First-principles data

According to PBEsol, GaAlN2 [P4/mmm] (+1.6% biaxial strain in the (001) plane) has a static dielectric constant of 38.1.
At the PBE level, PtNiGe2 [P21/m] (+1% biaxial (001) strain at constant perpendicular cell length) shows a density of states within about 0.2 eV of the Fermi level of 0.386 states/eV per atom, an energy relative to the unstrained cell of 2.817 meV/atom and a mean in-plane stress, positive in tension of 3.066 GPa.
According to MACE-MPA-0+D3(BJ) (machine-learned potential), GeSi3O8 [Immm] (+1.5% shear deformation between [010] and [001]) has an energy relative to the unstrained cell of 0.569 meV/atom and a shear stress of 1.460 GPa.
According to optB88-vdW, VWS4 [Cm] (same cell size and shape as NbWS4) has a density of states within about 0.2 eV of the Fermi level of 0.476 states/eV per atom.
At the PBE level, CoNi4Si10 [R-3m] shows a volume of 13.3 Å³/atom.
According to r²SCAN, GeCSi2O8 [C2] has a mean electron effective mass of 0.59 m_e.
According to r2SCAN+rVV10, silver iron oxide [Cmcm] (uniaxial strain ε = +1% along [100]) has a net magnetic moment of 0.00 μB/atom.
According to rev-vdW-DF2, Nb3MoS8 [Pmm2] (uniaxial strain ε = +1% along [001]) has a longest distance from Nb to its first shell of neighbours of 2.490 Å and a mean transverse strain of -0.226 %.
According to PBE, NbSi5C3Ge3 [P3m1] (+3.6% biaxial strain in the (0001) plane, other dimensions held) has a mean distance to the nearest neighbour of 2.106 Å, a shortest distance from C to its first shell of neighbours of 1.886 Å and a longest distance from C to its first shell of neighbours of 2.155 Å.
According to rSCAN, a 2D sheet of In3Se2S (biaxial in-plane strain ε = +0.5%) (remark: doubtful) has an electron affinity of 4.51 eV.
At the PBE level, a 2D sheet of WMoO6 (in-plane uniaxial ε = +2%, ⊥ shortest lattice translation) (remark: doubtful) shows an electron affinity of 7.24 eV.
According to PBEsol, L12 Ni3Fe [Pm-3m] has a net magnetic moment of 1.17 μB/atom. As measured, it has a saturation moment per atom of 1.183 μB (magnetic induction).